DFT results

DFT-LDA predicts that TiNb2 [P-3m1] has an average volume per atom of 17 Å³/atom.
DFT-LDA gives YPtSb [F-43m] an average volume per atom of 23 Å³/atom. As measured, YPtSb (F-43m) has a volume of 23.05 Å³/atom (diffraction).
PET-OMAD-S (machine-learned potential) predicts that In2AlN3 [I-4m2] has an average volume per atom of 14 Å³/atom.
DFT (PBE) predicts that zinc-blende SiC (uniaxial strain ∥ [110]: -1.2%) has an average volume per atom of 10 Å³/atom. In experiments on unstrained SiC (F-43m), the volume is 10.35 Å³/atom (diffraction).
PET-OMat-S (machine-learned potential) gives Li2AuGe [F-43m] an average volume per atom of 15 Å³/atom. Experimentally, it has a volume of 14.68 Å³/atom (diffraction).
DFT (PBEsol) predicts that TaCoCuAl [P4mm] has an average volume per atom of 13 Å³/atom.
r2SCAN meta-GGA predicts that omega-Ti has an average volume per atom of 17 Å³/atom. Experiment gives Ti (P63/mmc) a volume of 17.66 Å³/atom (diffraction).
PET-OMat-S (machine-learned potential) predicts that AuAl3 [P63/mmc] has an average volume per atom of 18 Å³/atom.
PBE+D3(BJ) predicts that GaBNAs [P-6m2] (-0.5% isotropic strain within the (0001) plane) has an average volume per atom of 16 Å³/atom.
DFT (PBEsol) gives AlBNP [P3m1] (+0.8% biaxial strain in the (0001) plane) an average volume per atom of 12 Å³/atom.
GFN1-xTB (tight binding) gives CuAu-ordered InGaP2 [P-4m2] an average volume per atom of 24 Å³/atom.
PBE+D3(BJ) gives 2H-SnS2 (-1% isotropic strain within the (0001) plane) an average volume per atom of 22 Å³/atom.
DFT (PBE) predicts that Ru5Pt [R32] has an average volume per atom of 14 Å³/atom.
PET-OMAD-S (machine-learned potential) gives PtS [P42/mmc] (uniaxial strain ∥ [001]: -1.5%) an average volume per atom of 18 Å³/atom. Measurements on unstrained PtS (P42/mmc) find a volume of 18.36 Å³/atom (diffraction).
GFN1-xTB (tight binding) predicts that InAlP2 [P-4m2] has an average volume per atom of 24 Å³/atom.
DFT (PBEsol) gives 211 MAX phase Nb2AlC (-1.5% isotropic strain within the (10-10) plane) an average volume per atom of 14 Å³/atom.